Calculated properties

Calculations on FePtPdNi (Pmmm) (+2% biaxial strain in the (001) plane) with EAM (force field) yield a mean atomic volume of 13.0 Å³ per atom.
Calculations on Au3InSn4 (P-3m1) with DFT-LDA yield a mean atomic volume of 23.6 Å³ per atom.
Calculations on KLuSn2O6 (P4/mmm) with DFT (PBEsol) yield a mean atomic volume of 12.9 Å³ per atom.
With SevenNet-0 (machine-learned potential), we obtain for SnC (P6_3mc) (under biaxial strain of +3% in the (0001) plane) a mean atomic volume of 17.1 Å³ per atom.
With PBE+D3(BJ), we obtain for V2S3Se (P-3m1) a mean atomic volume of 17.1 Å³ per atom.
With DFT (PBE), we obtain for wurtzite AlN (P6_3mc) (under biaxial strain of -4.5% in the (11-20) plane) a mean atomic volume of 10.0 Å³ per atom. Measurements on unstrained AlN (P63mc) find a volume of 10.43 Å³/atom (diffraction).
Calculations on Nb2C (P-3m1) with PET-OMAD-S (machine-learned potential) yield a mean atomic volume of 13.8 Å³ per atom.
With r2SCAN meta-GGA, we obtain for ordered Hf0.5Ti0.5Mo (P2/m) (pressure: 1.5 GPa) a mean atomic volume of 16.9 Å³ per atom.
Calculations on AuAlO2 (P4/mmm) with PBE+D3(BJ) yield a mean atomic volume of 12.6 Å³ per atom.
With PET-OMAD-S (machine-learned potential), we obtain for Na2CrO4 (Cmcm) a mean atomic volume of 13.8 Å³ per atom. As measured, it has a volume of 13.84 Å³/atom (diffraction).
Calculations on ordered Mg0.5Zn0.5O (P3m1) (pressure: 15 GPa) with r2SCAN meta-GGA yield a mean atomic volume of 10.7 Å³ per atom.
Calculations on ordered Sn0.25Si0.75C (P3m1) (under biaxial strain of +1% in the (0001) plane) with DFT (PBEsol) yield a mean atomic volume of 11.9 Å³ per atom.
Calculations on AlGaO3 (R32) with DFT-LDA yield a mean atomic volume of 8.9 Å³ per atom.
Calculations on Cs2CuBiCl6 (P4/mmm) with MACE-MPA-0 (machine-learned potential) yield a mean atomic volume of 32.1 Å³ per atom.
Calculations on ordered ZnS0.6Se0.4 (R3m) with optB88-vdW yield a mean atomic volume of 21.3 Å³ per atom.
Calculations on CdHgCl2Br2 (P2_1/m) (+0.8% uniaxial deformation along [010]) with PBE+D3(BJ) yield a mean atomic volume of 27.8 Å³ per atom.
With DFT (PBEsol), we obtain for RuNiAl2 (Fm-3m) a mean atomic volume of 12.4 Å³ per atom.
Calculations on Sr2HfSnO6 (I4/m) with SevenNet-0 (machine-learned potential) yield a mean atomic volume of 13.8 Å³ per atom.
With DFT (PBEsol), we obtain for YbSi (Cmcm) (+1.6% uniaxial deformation along [100]) a mean atomic volume of 22.5 Å³ per atom.
Calculations on ordered W0.25Mo0.75S2 (Pmm2) with GFN1-xTB (tight binding) (remark: doubtful: it relaxed to a cell whose proportions differ from the given one's by over 8%) yield a mean atomic volume of 17.6 Å³ per atom.
With DFT (PBE), we obtain for Mn3Ir2Al3 (P-6m2) a mean atomic volume of 15.3 Å³ per atom.
Calculations on rock-salt TaC (Fm-3m) with optB88-vdW yield a mean atomic volume of 11.3 Å³ per atom. In experiments on TaC (Fm-3m), the volume is 11.04 Å³/atom (diffraction).
With DFT-LDA, we obtain for ScY2InO6 (R3) a mean atomic volume of 12.7 Å³ per atom.
With CHGNet 0.3.0 (machine-learned potential), we obtain for Ta2NbW2C5 (R-3m) (pressure: 5 GPa) a mean atomic volume of 10.8 Å³ per atom.